Compound	Space group	Method	Remark	Result	lab value
Mn2NH	I-42d, no. 122	r2SCAN	-	maximum atomic magnetic moment μ_max 3.17 Bohr magnetons; saturation magnetisation μ_0M_s 0.00 T; magnitude of the spin polarisation of the Fermi-level density of states 0.00 %; energy advantage of parallel spin alignment over the best alternative arrangement -343.8 meV per magnetic atom	-
PbBiMnO4	Pc, no. 7	r2SCAN+U	-	maximum atomic magnetic moment μ_max 3.38 Bohr magnetons; saturation magnetisation μ_0M_s 0.41 T; energy advantage of parallel spin alignment over the best alternative arrangement 3 meV per magnetic atom	-
FeVO3	R-3, no. 148	r2SCAN+U	-	maximum atomic magnetic moment μ_max 3.87 Bohr magnetons; saturation magnetisation μ_0M_s 0.69 T; energy advantage of parallel spin alignment over the best alternative arrangement -182 meV per magnetic atom	FeVO3 (phase not stated): saturation moment per atom 0.03 μB (4.2 K, at 11 kG, weak net moment, vibrating coil magnetometer)
CuPd3O6	Cmmm	r2SCAN+U	-	maximum atomic magnetic moment μ_max 0.70 Bohr magnetons; saturation magnetisation μ_0M_s 0.00 T; magnitude of the spin polarisation of the Fermi-level density of states 0.00 %; energy advantage of parallel spin alignment over the best alternative arrangement -14 meV per magnetic atom	-
Ni3MnSc4O12	P-1	r2SCAN+U	-	maximum atomic magnetic moment μ_max 2.65 Bohr magnetons; saturation magnetisation μ_0M_s 0.42 T; energy advantage of parallel spin alignment over the best alternative arrangement 6 meV per magnetic atom	-
NiGa12O19	R-3, no. 148	r2SCAN	the magnetic order is undecided	maximum atomic magnetic moment μ_max 1.64 Bohr magnetons; saturation magnetisation μ_0M_s 0.07 T; energy advantage of parallel spin alignment over the best alternative arrangement 0.0 meV per magnetic atom	-
LiBeCr(PO4)2	P3, no. 143	r2SCAN+U	the magnetic order is undecided	maximum atomic magnetic moment μ_max 2.42 Bohr magnetons; saturation magnetisation μ_0M_s 0.27 T; energy advantage of parallel spin alignment over the best alternative arrangement 0.0 meV per magnetic atom	-
copper(II) metavanadate	P-1, no. 2	r2SCAN+U	the magnetic order is undecided	maximum atomic magnetic moment μ_max 0.71 Bohr magnetons; saturation magnetisation μ_0M_s 0.11 T; energy advantage of parallel spin alignment over the best alternative arrangement 0.0 meV per magnetic atom	ordered moment 0.7 μB (triclinic, for Cu, 0 K, powder neutron diffraction with NMR extrapolation)
NiCrO4	Cmcm	r2SCAN+U	-	maximum atomic magnetic moment μ_max 1.67 Bohr magnetons; saturation magnetisation μ_0M_s 0.00 T; energy advantage of parallel spin alignment over the best alternative arrangement -6 meV per magnetic atom	-
WMoO2(OH)2	P-1	r2SCAN+U	-	maximum atomic magnetic moment μ_max 1.75 Bohr magnetons; saturation magnetisation μ_0M_s 0.00 T; energy advantage of parallel spin alignment over the best alternative arrangement -25 meV per magnetic atom	-
FeNi5	Cmmm, no. 65	r2SCAN	-	maximum atomic magnetic moment μ_max 3.14 Bohr magnetons; saturation magnetisation μ_0M_s 1.20 T; magnitude of the spin polarisation of the Fermi-level density of states 55 %; energy advantage of parallel spin alignment over the best alternative arrangement 56 meV per magnetic atom	-
Cu2Pd3O8	Pmn21, no. 31	r2SCAN+U	-	maximum atomic magnetic moment μ_max 0.68 Bohr magnetons; saturation magnetisation μ_0M_s 0.00 T; energy advantage of parallel spin alignment over the best alternative arrangement -5 meV per magnetic atom	-
AgCuO2	P63/mmc, no. 194	r2SCAN+U	-	maximum atomic magnetic moment μ_max 0.96 Bohr magnetons; saturation magnetisation μ_0M_s 0.00 T; energy advantage of parallel spin alignment over the best alternative arrangement -9 meV per magnetic atom	-
2H-chromium disulfide	-	HSE06+D3	-	maximum atomic magnetic moment μ_max 2.01 Bohr magnetons; saturation magnetisation μ_0M_s 0.00 T	-
AlMo(BO3)2	R-3, no. 148	r2SCAN+U	-	maximum atomic magnetic moment μ_max 1.86 Bohr magnetons; saturation magnetisation μ_0M_s 0.00 T; energy advantage of parallel spin alignment over the best alternative arrangement -7 meV per magnetic atom	-
Sn3TaO8	Immm, no. 71	r2SCAN	-	maximum atomic magnetic moment μ_max 0.28 Bohr magnetons; saturation magnetisation μ_0M_s 0.00 T; magnitude of the spin polarisation of the Fermi-level density of states 0.00 %; energy advantage of parallel spin alignment over the best alternative arrangement -14 meV per magnetic atom	-